Computed values

The (100) surface of Ti2GaSi3 [C2] was studied in r2SCAN, where its work function equals 4.0 eV. Within r2SCAN, Ga2Hf3 [P4/mbm] is found to have a formation energy of -0.5 eV/atom. Within r2SCAN, GaZr4C2 [P63/mmc] is found to have a formation energy of -0.8 eV/atom. Within r2SCAN, rock-salt InN [Fm-3m] is found to have a formation energy of 0.1 eV/atom. Experiment gives InN (P63mc) a formation enthalpy of -4.2 kcal/mol, or -0.0911 eV/atom (298 K). Within r2SCAN, the WC-type ZrTe(10-11) surface is found to have a surface energy of 1.1 J/m2. Cu2AgAsTe4 [I-4] was studied in r2SCAN, where its formation energy equals 0.0 eV/atom. MgGeTeO6 [P42nm] was studied in r2SCAN, where its net magnetic moment equals 0.0 μB/atom. Within r2SCAN, CaMg4Ag2 [I4/mmm] is found to have a formation energy of -0.1 eV/atom. In2AsS [P4/mmm] was studied in r2SCAN, where its computed band gap equals 0.0 eV. Cd3Se2S [Cmc21] was studied in r2SCAN, where its volume equals 28 Å³/atom. Within r2SCAN, half-Heusler IrZrSb (temperature: 300) is found to have a lattice thermal conductivity along c at 300 K by the Boltzmann equation in r2SCAN of 19.48 W/(m K). In the lab, it shows a thermal conductivity of 9.3 W/(m K) (polycrystal, 97% dense, 300 K, laser flash). Within r2SCAN+rVV10, SnGeTe3 [P-31m] is found to have a formation energy of -0.2 eV/atom. Within perturbation theory (r2SCAN), GaMg2CuTe4 [I-42m] is found to have an electronic permittivity, as AMSET was given it of 7.5. Within r2SCAN, the (51-2) surface of LaMg3Ga2 [C2/m] is found to have a surface energy of 0.9 J/m2. Within HSE06, PdSr2O3 [C2/c] is found to have a computed band gap of 2.3 eV. the RuSrO4(001) surface [I41/a] was studied in r2SCAN, where its ionization energy equals 5.4 eV. Nb2BaO6 [Pbam] was studied in r2SCAN, where its shear modulus equals 61 GPa and its Young's modulus equals 158 GPa. Within r2SCAN+rVV10, Lu3CuGeSe7 [P63] is found to have a lattice thermal conductivity along a at 300 K by the Boltzmann equation in r2SCAN of 0.86 W/(m K), a lattice thermal conductivity along b at 300 K by the Boltzmann equation in r2SCAN of 0.86 W/(m K), a lattice thermal conductivity along c at 300 K by the Boltzmann equation in r2SCAN of 1.01 W/(m K), a free path beyond which half of the heat is carried at 300 K by the Boltzmann equation in r2SCAN of 19.9 nm, a mean lattice thermal conductivity with one isotope of each element at 300 K by the Boltzmann equation in r2SCAN of 0.92 W/(m K) and a share of the heat-carrying phonons' scattering that is by four-phonon collisions at 300 K by the Boltzmann equation in r2SCAN of 12.4 %. Within harmonic phonons (r2SCAN+U, with PBEsol+U's Born charges), MgFeO(BO3) [Pnma] is found to have a lowest optical phonon at Γ (negative if imaginary) by r2SCAN+U of 100 cm⁻¹, a highest phonon at Γ without the LO shift by r2SCAN+U of 1416 cm⁻¹, a lowest phonon among the waves that double the cell (negative if imaginary) by r2SCAN+U of 62 cm⁻¹, a most imaginary phonon (negative, or 0 if there is none) by r2SCAN+U of 0 cm⁻¹, a top of the phonon spectrum by r2SCAN+U of 1454 cm⁻¹ and a mean phonon frequency by r2SCAN+U of 493 cm⁻¹. the Pd2CaSi(011) surface [Pnma] was studied in r2SCAN, where its surface energy equals 1.2 J/m2. Within r2SCAN, Al16Pd3Y4 [P4/mmm] is found to have a width of the hyperbolic range of photon energy of 0.00 eV, a chroma C* of 1, a lightness L* of 80, a redness a* of 0.00, a yellowness b* of -1 and a least plasma energy over polarisations of 1.94 eV. Within r2SCAN, quasi-harmonic to first order, Ga2PbO4 [Ama2] is found to have a mean linear thermal expansion at 300 K by r2SCAN of 6.1 10⁻⁶/K, a mean linear thermal expansion from 300 to 1000 K by r2SCAN of 7.3 10⁻⁶/K, a mean Grüneisen parameter at 300 K by r2SCAN of 0.56 and a thermal pressure coefficient at 300 K by r2SCAN of 1.20 MPa/K. Al3YN4 [Cm] was studied in r2SCAN, where its lattice thermal conductivity along a at 300 K by the Boltzmann equation in r2SCAN equals 22.91 W/(m K), its lattice thermal conductivity along b at 300 K by the Boltzmann equation in r2SCAN equals 43.18 W/(m K), its lattice thermal conductivity along c at 300 K by the Boltzmann equation in r2SCAN equals 20.49 W/(m K), its free path beyond which half of the heat is carried at 300 K by the Boltzmann equation in r2SCAN equals 59.0 nm, its mean lattice thermal conductivity with one isotope of each element at 300 K by the Boltzmann equation in r2SCAN equals 28.43 W/(m K) and its share of the heat-carrying phonons' scattering that is by four-phonon collisions at 300 K by the Boltzmann equation in r2SCAN equals 2.0 %. Ga2Te3 [Cc] was studied in HSEsol, where its static dielectric constant equals 12.